Simulation summary

compound; space group; system; theory; remark; result; lab value
MoNbS₄; Cm; two-dimensional crystal, 1 ML; DFT-LDA; -; electronic density of states near the Fermi level (within about 0.2 eV) 0.532 states/eV per atom; -
MgP₂SnS₆; C2; two-dimensional crystal, 2 monolayers; rev-vdW-DF2; -; valence band maximum below the vacuum level 5.86 eV; -
ZnCuS₂; P4̄m2; -; GGA-PBEsol; -; electronic density of states near the Fermi level (within about 0.4 eV) 0.543 states/eV per atom; -
AlInCdO₄; R3m; -; MACE-MPA-0 (machine-learned potential); without LO-TO splitting; maximum zone-center phonon frequency (no LO-TO splitting) 635 cm^-1; -
Al₂Ga₃In₂As₇; P1; Ni-on-Ga substitution (site 3 of 3), 1 in every 6 substituted; GGA-PBEsol; -; calculated energy gap between occupied and unoccupied states 0.000 eV; -
CuPt-ordered Ga2AsSb; R3m; (11-20) surface, 4.2 Å film; GGA-PBE; -; "mean nearest-neighbour distance 2.502 Å; separation of the film's two opposite outermost atomic planes 2.925 Å; min. internuclear distance 2.448 Å"; -
(112̄0) AlInSe₃ surface; R3c; 13.3 Å slab; GGA-PBEsol; -; electron affinity (EA) 5.07 eV; -
(112̄0) Zn₃MgO₄ surface; P3m1; 6.5 Å slab; vdW-DF-C09; doubtful: it includes the strain energy of another functional's geometry; surface energy σ 1.49 J m⁻²; -
Al₃InO₆; R3; Sn-on-Al substitution (site 1 of 3), 1 in every 12 substituted; DFT-LDA; -; substitution energy E_sub 6.79 eV; -
(010) Sn₃PbO₈ surface; Cmmm; 6.9 Å slab; PBE+D3(BJ); -; electron affinity (EA) 7.04 eV; -
příbramite (copper antimony diselenide); -; -; r²SCAN; -; calculated band-gap energy 0.74 eV; band gap = 1.09 eV
SnMg₂Br₆; C2/m; two-dimensional crystal, 1 ML; PBE+D3; -; valence band maximum below the vacuum level 6.30 eV; -
Ga₃NPAs; P3m1; -; GGA-PBE; without LO-TO splitting; maximum zone-center phonon frequency (no LO-TO splitting) 543 cm^-1; -
(0001) In₃Ni₂ surface; P3̄m1; 10.5 Å slab; GGA-PBEsol; -; electronic density of states near the Fermi level (within about 0.2 eV) 0.451 states/eV per atom; -
GeSnO4; Cmmm; (010) surface, 6.6 Å film; HSE06@PBE; -; calculated minimum direct band gap 2.879 eV; -
tungstenite (tungsten disulphide); P6₃/mmc; two-dimensional crystal, 3 monolayers; HSE06@PBE; -; valence band maximum below the vacuum level 5.38 eV; WS2 (R3m): ionisation energy = 5.74 eV (film, 1 layer)
Tl2HF; -; sheet; HSE03; doubtful; electron affinity (EA) 3.12 eV; -
(110) chalcopyrite silver gallium telluride surface; -; 6.7 Å slab; GGA-PBEsol; -; surface energy σ 0.30 J m⁻²; -
lithium tetrachlorogallate (LiGaCl₄); C2/m; -; HSE06@PBE; -; calculated band-gap energy 4.53 eV; -
(100) SnMg₂SiN₄ surface; I4̄; 4.7 Å slab; GGA-PBE; -; electron affinity (EA) 3.68 eV; -
InGaSe2; R3m; sheet, 3 layers; PBE+D3(BJ); doubtful; electron affinity (EA) 4.91 eV; -
zirconium oxide (ZrO₂); Pca2₁; (100) face, 7.9 Å slab; SevenNet-l3i5+D3(BJ) (machine-learned potential); doubtful: the cells may differ in a second way, such as a distortion that only some of them made, so their differences needn't come from the stated change; surface energy σ 1.45 J m⁻²; ZrO2 (monoclinic, P21/c): mean surface energy = 2.9 J/m² (surface enthalpy, hydrated surface, averaged over facets, calorimetry on nanoparticles)
platinum(IV) sulfide (PtS₂); P3̄m1; two-dimensional crystal, 2 monolayers; LAK; -; valence band maximum below the vacuum level 5.86 eV; -
Sn₂PbBaO₆; I4̄2m; Ta-on-Sn substitution, 1 in every 6 substituted; DFT-LDA; doubtful: it includes the strain energy of another functional's geometry; substitution energy E_sub -4.00 eV; -
AlIn₂As₂Sb; P3m1; Si-on-Al substitution, 1 in every 4 substituted; GGA-PBEsol; -; calculated energy gap between occupied and unoccupied states 0.000 eV; -
cuprous iodide (CuI); P3m1; -; PBEsol+D3(BJ); -; hole effective mass (harmonic mean over directions) 0.624 m_e; CuI (F-43m): hole mass = 1.4 m_e (from emission band temperature shift, exciton-electron collision emission)
(100) NbVO₄ surface; P4̄2₁m; 4.7 Å slab; GGA-PBEsol; -; work function 5.02 eV; -
SnSb₂Te₄; R3̄m; two-dimensional crystal, 1 ML; DFT-LDA; -; valence band maximum below the vacuum level 5.02 eV; -
ReMoS₃Te; P3m1; Cl-on-S substitution (site 3 of 3), 16.7% Cl-doped; DFT-LDA; -; electronic density of states near the Fermi level (within about 0.4 eV) 0.470 states/eV per atom; -
RbCs₃Br₂I₂; R3̄m; -; GGA-PBEsol; -; "a-axis length 5.161 Å; c lattice constant 51.06 Å; mass density 3.797 g/cc; mean nearest-neighbour distance 3.629 Å; average distance between Rb and its 6 nearest neighbours 3.491 Å"; -
lithium nickelate (LiNiO₂); C2/m; -; GGA-PBEsol; -; volume per atom 8.3 Å3/atom; -
(010) Ge₇C surface; Cm; 9.5 Å slab; PBE+D3; -; work function 4.50 eV; -